Calculated properties

[GGA-PBEsol] orthorhombic NiGe (Pnma), +2.4% shear strain between [100] and [001]: DOS within ~0.2 eV of E_F = 0.301 states/eV per atom, E_strain = 2.727 meV per atom, shearing stress = 2.761 GPa
[GGA-PBEsol] Cd₅Sn₃ (P4/mmm) (remark: without LO-TO splitting): highest-frequency Γ mode without LO–TO splitting = 114 1/cm
[PET-OMat-S (machine-learned potential)] Ti₂CoAl (I4/mmm): cell volume per atom = 14.5 Å³ per atom
[PET-OMat-S (machine-learned potential)] CdIn4Sb4S (R3m): formation enthalpy = -0.19 eV atom⁻¹
[MS0] V₅CoSi₂ (P4̄m2): cell volume per atom = 12.3 Å³ per atom
[GW (G0W0 from HSE06)] H₂TeNF₅ (P2₁), under an applied pressure of 1.5 GPa: calculated VBM–CBM gap = 6.81 eV
[BLYP] cubic PtBi₂: cell volume per atom = 28.7 Å³ per atom [lab value: volume 25.09 Å³/atom (diffraction)]
[optPBE-vdW] ordered PbCd₀.₅Zn₀.₅Se₂ (P3m1): calculated VBM–CBM gap = 1.06 eV
[r²SCAN] MgPbSe₂ (I4̄2d): formation enthalpy = -0.93 eV atom⁻¹
[GGA-PBEsol] ZrTi₂V₆ (C2/m): Debye temperature from elastic constants = 297.6 K
[r²SCAN] V₂GaC MAX phase, under uniaxial strain of +0.5% in the [11̄00] direction: cell volume per atom = 11.8 Å³ per atom
[SevenNet-l3i5 (machine-learned potential)] Ca₂CdO₃ (C2/c): Voigt–Reuss–Hill shear modulus = 56.93 GPa, Hill Young's modulus E_H = 145.2 GPa, max. Γ phonon freq. (computed cell) = 437.1 1/cm, ΔE relative to the Immm configuration = -0.275 meV per atom, Hill-averaged Poisson ratio = 0.276, polycrystalline P-wave velocity = 6.210 km/s